Computed values

Crystal	Symmetry	System	observed	Theory	Remark	Result
L12 MnNi3	Pm-3m	-	ordered moment 3.2 μB (for Mn, ordered alloy)	RPBE	-	DOS near E_F (about ±0.2 eV) 0.995 states/eV per atom; Fermi-surface average of v_F 2.670 10⁵ m/s; spin polarisation of the electronic states near the Fermi level 6.34 %; max. atomic spin moment m_s 3.170 μ_B
Ti4PdPt3Ge4	P-43m	-	-	DFT-PBEsol	-	lattice parameter a 5.910 angstrom; calculated density 9.440 g cm⁻³; mean nearest-neighbor separation 2.553 angstrom
TaNbC	P2/m	-	-	DFT-PBE	doubtful: it includes the strain energy of another functional's geometry	formation energy -0.60 eV atom⁻¹
rutile GeO2	P42/mnm	under an applied pressure of 9 GPa	GeO2 (rutile, P42/mnm) at ambient pressure: band gap 4.68 eV	DFT-r2SCAN	-	theoretical lowest direct band-gap energy E_dir 2.779 eV
Hf2Si2SeS	P4mm	+0.5% strain applied along the [001] axis	-	MACE-MPA-0 (machine-learned potential)	-	volume 17.4 Å^3/atom
CoCuGa2	Pmn21	-	-	PET-OMat-S (machine-learned potential)	-	compression modulus 117 GPa
PtNi3Ge4	Pm	-	-	DFT-PBEsol	-	DOS near E_F (about ±0.2 eV) 0.315 states/eV per atom
Hg	P6/mmm	-	Hg (P21/c): volume 45.13 Å³/atom (diffraction)	PET-OMat-S (machine-learned potential)	-	volume 32.0 Å^3/atom